LiTiS2 [R3m] by DFT-LDA → incompressibility 77 GPa
BaSi [Cmcm] by r2SCAN+rVV10 → incompressibility 37 GPa
CrTi<sub>3</sub>S<sub>6</sub> [R-3, No. 148] by r2SCAN meta-GGA → incompressibility 65 GPa
TiV<sub>2</sub>C [Cmcm, No. 63] by r2SCAN meta-GGA → incompressibility 226 GPa
CoNi<sub>2</sub>Sn<sub>4</sub> [C2/m, No. 12] by DFT (PBEsol) → incompressibility 119 GPa
AgSb2F12 [P-1] by r2SCAN meta-GGA → incompressibility 16 GPa
Bi<sub>3</sub>SbSe<sub>6</sub> [P2<sub>1</sub>/m, No. 11] by r2SCAN+rVV10 → incompressibility 31 GPa
Sr<sub>4</sub>Se<sub>3</sub>S [R-3m, No. 166] by r2SCAN+rVV10 → incompressibility 48 GPa
Mg<sub>3</sub>Nb<sub>2</sub>O<sub>8</sub> [Cmce, No. 64] by r2SCAN meta-GGA → incompressibility 110 GPa
BaAl2Te4 [P4/nbm] by r2SCAN+rVV10 → incompressibility 26 GPa
NaNbO(P2O7) [P21/c] by r2SCAN meta-GGA → incompressibility 44 GPa
CaEuTbNbO<sub>6</sub> [P-1, No. 2] by r2SCAN meta-GGA → incompressibility 152 GPa
Ag<sub>3</sub>O [P-31m, No. 162] by r2SCAN meta-GGA → incompressibility 113 GPa
V<sub>8</sub>O [I4/mmm, No. 139] by r2SCAN meta-GGA → incompressibility 216 GPa
Pu6Tl2C [Fm-3m] by r2SCAN meta-GGA → incompressibility 61 GPa
Nb<sub>2</sub>AlC MAX phase by r2SCAN meta-GGA → incompressibility 186 GPa; vs observed: bulk modulus 165 GPa (polycrystal, ultrasonic speeds of sound)
Ga<sub>3</sub>AlN<sub>4</sub> [P3m1, No. 156] by r2SCAN meta-GGA → incompressibility 201 GPa
ScPtSi<sub>2</sub> [Pnma, No. 62] by r2SCAN meta-GGA → incompressibility 135 GPa
AgZn<sub>2</sub>GaS<sub>4</sub> [I-42m, No. 121] by r2SCAN meta-GGA → incompressibility 74 GPa
Cs<sub>3</sub>Bi<sub>7</sub>Se<sub>12</sub> [Cm, No. 8] by r2SCAN+rVV10 → incompressibility 32 GPa
Ca<sub>3</sub>Fe<sub>2</sub>Re<sub>2</sub>O<sub>12</sub> [P1, No. 1] by r2SCAN+U → incompressibility 128 GPa
Sc<sub>5</sub>MgIn<sub>2</sub> [P4/mmm, No. 123] by r2SCAN meta-GGA → incompressibility 63 GPa
ScAl<sub>2</sub>B<sub>6</sub> [Pbam, No. 55] by r2SCAN meta-GGA → incompressibility 195 GPa
rubidium aluminate (RbAlO<sub>2</sub>) [Fd-3m, No. 227] by r2SCAN meta-GGA → incompressibility 101 GPa
In<sub>2</sub>Te [P-3m1, No. 164] by r2SCAN+rVV10 → incompressibility 32 GPa
RaSnO3 [R-3m] by r2SCAN meta-GGA → incompressibility 104 GPa
Pt2Mo-type MoNi<sub>2</sub> [Immm, No. 71] by r2SCAN+rVV10 → incompressibility 264 GPa
IrSbTe [P2<sub>1</sub>3, No. 198] by r2SCAN meta-GGA → incompressibility 133 GPa
MgNi4O8 [R-3m] by r2SCAN+U → incompressibility 127 GPa
Nb4NiGa [P4/mcc] by r2SCAN meta-GGA → incompressibility 186 GPa
Sr<sub>3</sub>Fe<sub>3</sub>SbSi<sub>2</sub>O<sub>14</sub> [P321, No. 150] by r2SCAN+U+rVV10 → incompressibility 104 GPa
CaTi<sub>5</sub>O<sub>11</sub> [Pnma, No. 62] by r2SCAN meta-GGA → incompressibility 178 GPa